At the PBEsol level, the (110) surface of zinc-blende GaP in F-43m (5.8 Å film) shows an E_vac − E_VBM of 5.38 eV. Measurements on the (110) surface of GaP (F-43m) find an ionisation energy of 5.95 eV ((110) face). At the LDA level, the (110) surface of Na2S in Fm-3m (6.8 Å film) shows an E_vac − E_VBM of 4.72 eV. At the r²SCAN level, the (0 0 1) surface plane of SnS2 in Fd-3m, no. 227 (5.2 Å thick film) shows an E_vac − E_VBM of 6.16 eV. In the lab, SnS2 (2H polytype, hexagonal layered, P-3m1) shows an ionisation energy of 6.44 eV (single crystal, (001) face, 300 K, XPS valence band and secondary electron cut-off). According to PBEsol, the (1 0 0) surface plane of rutile GeO2 in P4_2/mnm, no. 136 (13.3 Å thick film) has an E_vac − E_VBM of 8.29 eV. According to HSE06@PBE, the (1 0 0) surface plane of HfO2 in Pca2_1, no. 29 (5.3 Å thick film) has an E_vac − E_VBM of 8.51 eV. At the PBEsol+D3(BJ) level, the (10-10) surface plane of AlN (5.4 Å thick film) shows an E_vac − E_VBM of 5.78 eV. In the lab, AlN (P63mc) shows an ionisation energy of 9.5 eV (air-exposed epitaxial film, unchanged after sputter and anneal, synchrotron ARUPS). At the PBEsol level, tantalum substituting for molybdenum in a sheet of MoO3 (12.5% Ta substitution) (remark: doubtful) shows an E_vac − E_VBM of 8.40 eV. According to LDA, the (010) surface of In2Al2PAs3 in Cm (8.2 Å film) has an E_vac − E_VBM of 5.31 eV. At the HSE06@PBE level, the (11-20) surface plane of CuPt-ordered Al0.5Ga0.5As in R3m, no. 160 (12.2 Å thick film) shows an E_vac − E_VBM of 5.49 eV. According to PBE, a two-dimensional (2D) nanosheet of GaGeTe has an E_vac − E_VBM of 4.88 eV. According to RPBE, the (11-20) surface plane of AlGaNP in P3m1, no. 156 (6.9 Å thick film) has an E_vac − E_VBM of 5.17 eV. At the PBE level, the (1 0 0) surface plane of rutile TiO2 (7.0 Å thick film) shows an E_vac − E_VBM of 7.76 eV. When TiO2 (P42/mnm) is measured, the ionisation energy is 7.57 eV (single crystal, (001) face, UPS work function plus XPS valence-band edge).